Simulation summary

PBE run on CdZn5O6 in P3m1, +1% biaxial strain in the (0001) plane, other dimensions held (remark: doubtful: the gap is so narrow that the bands may be inverted) finished: electron effective mass = 0.08 m₀
PBE run on BaSi in Cmcm (remark: doubtful) finished: average Fermi velocity = 2.880 10⁵ m/s
PBE run on Mn2FePtZn4 in #47, +1% uniaxial deformation along [100] finished: electronic density of states near the Fermi level (within about 0.2 eV) = 0.570 states/eV per atom, spin polarization near EF = -50.79 %, largest local magnetic moment (spin contribution) = 3.548 μ_B
rev-vdW-DF2 run on Ge2SeCTe5 in P3m1 finished: volume per atom = 25.2 Å³/atom
PET-OMat-S (machine-learned potential) run on LiTl2Bi3Se6 in #12 finished: volume per atom = 28.9 Å³/atom
PBEsol run on TlNaTiF6 in #216 (remark: doubtful: it includes the strain energy of another functional's geometry) finished: ΔEf = -2.97 eV atom⁻¹
optB86b-vdW run on CoCd in P-6m2, on the lattice of CoZn finished: magnetic moment per atom = 0.50 μB/atom
PBEsol run on RuAl in #187 finished: electronic density of states near the Fermi level (within about 0.2 eV) = 0.537 states/eV per atom, average Fermi velocity = 6.072 10⁵ m/s
r²SCAN+rVV10 run on YSeH in P-6m2, -2.4% uniaxial strain along [11-20] finished: volume per atom = 16.3 Å³/atom
r²SCAN run on ScAlO3 in Imma finished: electron effective mass = 1.62 m₀
PBEsol run on W2Si3C5 in I-4m2, -1% biaxial strain in the (001) plane finished: strain energy Es = 2.802 meV per atom, avg. in-plane stress (+ = tension) = -3.791 GPa
PET-OMat-S+D3(BJ) (machine-learned potential) run on K2NiAs2 in #63, (100)-plane biaxial strain: +2.4% finished: strain energy Es = 6.238 meV per atom, avg. in-plane stress (+ = tension) = 1.093 GPa
PBE run on TaVN2 in #25, -2% uniaxial deformation along [100] finished: electronic density of states near the Fermi level (within about 0.2 eV) = 0.108 states/eV per atom, strain energy Es = 10.10 meV per atom, σ (uniaxial, tension positive) = -16.55 GPa
SevenNet-l3i5+D3(BJ) (machine-learned potential) run on Pb2ScTaO6 in Amm2 finished: shear modulus (VRH average) = 48.20 GPa, Hill-averaged Young's modulus = 126.7 GPa, polycrystalline Poisson's ratio ν (Hill average) = 0.314, longitudinal sound velocity vl (polycrystalline) = 4.489 km s⁻¹, isotropic aggregate VS = 2.337 km s⁻¹, θD from the mean sound velocity = 324.2 K
SevenNet-0 (machine-learned potential) run on W8CoPdSi2 in #89 finished: ΔEf = -0.07 eV atom⁻¹
GLLB-SC run on ordered Hf0.75Zr0.25O2 in #25, (100)-plane biaxial strain: +2.25% finished: mh* (harmonic average over directions) = 1.430 m₀
PBE+U run on K2MgCoF6 in #123 finished: volume per atom = 13.6 Å³/atom
MACE-MPA-0+D3(BJ) (machine-learned potential) run on ordered AlP0.5As0.5 in #160 finished: K0 = 96 GPa
PBE run on GaAlP2 in R3m, R3m order with 50% unlike pairs finished: a-axis length = 3.894 angstrom, unit cell dimension c = 76.26 angstrom, crystal density = 3.157 g/cm3, average nearest-neighbour interatomic distance = 2.382 angstrom
PBE run on quartz-type GaPO4, -1.5% uniaxial deformation along [11-20] finished: a-axis length = 5.004 angstrom, unit cell dimension c = 11.29 angstrom, crystal density = 3.383 g/cm3, average nearest-neighbour interatomic distance = 1.595 angstrom, shortest O nearest-neighbour distance = 1.546 angstrom, d_max from O to its first coordination shell = 1.548 angstrom [experiment: unstrained GaPO4 (α-quartz homeotype, P3121): a = 4.901, c = 11.048 Å (single crystal, 298 K), density = 3.57 g/cm³ (single crystal, 298 K)]
PBE run on ordered Li0.8Na0.2F in #166 finished: volume per atom = 9.2 Å³/atom
PBEsol run on rutile NbO2 in P42/mnm, at 6 GPa finished: volume per atom = 11.3 Å³/atom [experiment: NbO2 (I41/a) at ambient pressure: volume = 11.72 Å³/atom (diffraction)]
PET-OMat-S (machine-learned potential) run on InGa2N2Sb in #44 (remark: without LO-TO splitting) finished: highest phonon wavenumber at q = 0 (without LO–TO splitting) = 600 1/cm
PBE run on CoCuGe2 in Pnnm finished: ΔEf = 0.02 eV atom⁻¹